DFT-PBEsol run on Hf2GeO6 [Immm] finished: electron effective mass = 0.50 electron masses
SevenNet-0 (machine-learned potential) run on PbTi2HfO6 [P4/mmm] finished: volume = 12 Å³ per atom
LDA (VWN) run on AgIn [P-6m2], (11-20) biaxial strain, ε = +2% finished: computed band gap = 0.0 eV
DFT (LDA) run on In3Al2As5 [Cm] (remark: doubtful: the gap is so narrow that the bands may be inverted) finished: hole mass (harmonic mean over directions) = 0.058 m_e
DFT-PBE run on rock-salt scandium(III) nitride [Fm-3m] finished: volume = 11 Å³ per atom; vs measured: volume = 11.46 Å³/atom (diffraction)
DFT-PBEsol run on Y2Pt2BiSb [R3m] finished: formation energy = -1.1 eV per atom
MACE-MPA-0 (machine-learned potential) run on NbReGe2Si2 [Cm] finished: shear modulus (Hill average) = 113.4 GPa, Young's modulus (Hill average) = 279.6 GPa
PET-OMat-S (machine-learned potential) run on ZrSi2C3 [I-4m2] finished: elastic constant C44 = 30.78 GPa, Poisson's ratio (Hill average) = 0.346, longitudinal speed of sound in a polycrystal = 7.899 km/s, transverse speed of sound in a polycrystal = 3.830 km/s, elastic Debye temperature = 553.9 K
EAM (force field) run on AuCu6 [R-3m] finished: lowest optical phonon at the zone centre (negative if imaginary) = 30.11 cm⁻¹
PBEsol+U run on Cu2GeO4 [I-42m] finished: volume = 11 Å³ per atom
Stillinger-Weber (force field) run on Cd2Zn2SeSTe2 [P3m1] finished: lowest optical phonon at the zone centre (negative if imaginary) = 45.22 cm⁻¹
DFT-PBE run on η-W6Ni6C finished: lattice constant a = 10.91 Å; vs measured: a = 10.896 Å (powder, 295 K, X-ray diffraction)
DFT-r2SCAN run on InAlO3 [P63/mmc] finished: computed smallest direct gap = 3.333 eV
DFT-PBEsol run on Pt4Bi7Sb [R3] finished: volume = 25 Å³ per atom
PET-OMat-S (machine-learned potential) run on Ta2Nb3MoC6 [P3m1] (remark: without LO-TO splitting) finished: highest zone-center phonon = 650 cm⁻¹
DFT-PBEsol run on Ti2S2SeTe, two-dimensional structure (remark: doubtful) finished: density of states within about 0.2 eV of the Fermi level = 0.353 states/eV per atom